DFT results

compound	space group	system	functional	remark	result	experiment
CsAlTe2(100) surface	I4/mcm	13.4 Å thick film	PBEsol	-	valence band maximum below the vacuum level 5.23 eV	-
YRh2Zn4	P42/mnm	-	r2SCAN+SOC	-	computed band gap 0.00 eV	-
Ni2SiO4	Fd-3m	H substituting for O, 12.5% H	DSH	doubtful	computed widest gap in the density of states around E_F 2.194 eV	-
MgZrO3	R3c	-	HSE06	-	enthalpy of formation -3.29 eV per atom	-
Mg2ScAu4Al	R-3m	-	r²SCAN	-	a 4.596 Å; unit-cell edge length c 23.03 Å	-
PdZn3(111) surface	Pm-3m	4.4 Å thick film	OFR2	-	γ_surf 1.00 J/m2	-
Ga2AlAsSb2	Pm	In_Ga (site 1 of 4), substitution level 1/8	HSE06	-	substitution energy E_sub 0.39 eV	-
AgBiOSe	P4/nmm	-	r2SCAN+D3(BJ)+SOC	-	computed widest gap in the density of states around E_F 0.559 eV; computed occupied-unoccupied gap 0.559 eV	band gap 0.95 eV (powder, diffuse reflectance)
TaV2Fe3	P4/mmm	(101) surface, 10.7 Å film	HSE06	doubtful: it includes the strain energy of another functional's geometry	γ_surf 3.31 J/m2	-
CdI2-type hafnium diselenide	-	S_Se, substitution level 1/18	HSE06+D3(BJ)	-	computed widest gap in the density of states around E_F 1.203 eV; computed occupied-unoccupied gap 1.203 eV	HfSe2 (P-3m1): band gap 1.13 eV (n-type)
TiNiGe	P4/nmm	neutral V_Ni, 24-atom host supercell, chemical potentials taken from the elemental phases	MACE-MPA-0 (machine-learned potential)	-	ΔE_f 1.17 eV	-
niobium ditelluride	-	Fe_Nb in a sheet, substitution level 1/12	r²SCAN	doubtful: the cells may be in different spin or electronic states, so their differences needn't come from the stated change	substitution energy E_sub 0.82 eV	-
AgIn3	Pm-3m	Mg_In (10-fold site), substitution level 1/18	PBEsol	doubtful	density of states within about 0.4 eV of the Fermi energy 0.411 states/eV per atom	-
Ba2ScTaO6	P4/mmm	-	r²SCAN	-	a 5.846 Å; unit-cell edge length c 4.102 Å	-
Y3AgIn3Ge2	P31m	neutral Ag_i, 27-site supercell	r²SCAN	-	density of states within about 0.4 eV of the Fermi energy 0.420 states/eV per atom	-
Y16Sc3Al5O36	P1	-	MACE-MPA-0+D3(BJ) (machine-learned potential)	-	enthalpy of formation -3.62 eV per atom	-
Ta2RuCo2Ni3	Amm2	-	r2SCAN+rVV10	-	density of states within about 0.4 eV of the Fermi energy 0.432 states/eV per atom; DOS spin polarization near E_F -55.20 %; maximum local spin moment 1.206 Bohr magnetons; ΔE_mix vs. Cmmm Ta2RuCo5 and Cmmm Ta2RuNi5 -26.77 meV per atom	-
La12Y3Sc	P4/mmm	neutral Y-on-La antisite (site 5 of 5), 32-atom cell, from the pure elements	LDA	doubtful: it includes the strain energy of another functional's geometry	ΔE_f 0.15 eV	-
HfTiV2Mo8	Pmm2	-	PET-OMat-S (machine-learned potential)	-	bulk modulus B 190 GPa	-
L10 CoPt	-	Rh_Pt, substitution level 1/16	HSE06	doubtful: it relaxed to a cell whose proportions differ from the given one's by over 8%	density of states within about 0.4 eV of the Fermi energy 0.308 states/eV per atom; DOS spin polarization near E_F -34.04 %; total spin magnetic moment of the cell 43.54 Bohr magnetons; maximum local spin moment 2.547 Bohr magnetons	-
SrLuCuSe3	Cmcm	Zr_Lu, substitution level 1/6	PBEsol	doubtful	total spin magnetic moment of the cell 0.214 Bohr magnetons; maximum local spin moment 0.111 Bohr magnetons	-
Hf5Co2Sb	Fmmm	Mo substituting for Hf (3-fold site), 1 in 20	TM	doubtful: it includes the strain energy of another functional's geometry	substitution energy E_sub 1.09 eV	-
W3MoSe3Te5	Cm	neutral V_Te (site 2 of 5), 24-site supercell	r2SCAN+rVV10	-	average outward breathing displacement of the defect's nearest neighbours -0.101 Å; maximum host-atom displacement Δr_max 0.152 Å	-
TaPd11Sn4	P4/mmm	mid pair	r²SCAN	-	defect pairing energy (negative when pairing is favourable) -0.049 eV	-